First-principles data

When 2H-NbSe2 (+4.5% uniaxial strain parallel to [1-100]) is calculated with HSE06+D3(BJ), the volume is 21 Å³/atom. Experimentally, unstrained NbSe2 (P63/mmc) has a volume of 21.44 Å³/atom (diffraction). When monoclinic Sc2GeO5 (space group C2/c, No. 15) (+2% uniaxial strain parallel to [010]) is calculated with SG4, the volume is 13 Å³/atom. When unstrained Sc2GeO5 (C2/c) is measured, the volume is 12.69 Å³/atom (diffraction). We ran GGA-PBEsol on hexagonal YNi2Ga (space group P6_3/mmc, No. 194) ((0001) plane strained biaxially by -4.5%) and found that its volume is 15 Å³/atom. We ran r²SCAN on triclinic ordered Zn0.25Cd0.375Hg0.375Se0.25Te0.75 (space group P1, No. 1) and found that its volume is 32 Å³/atom.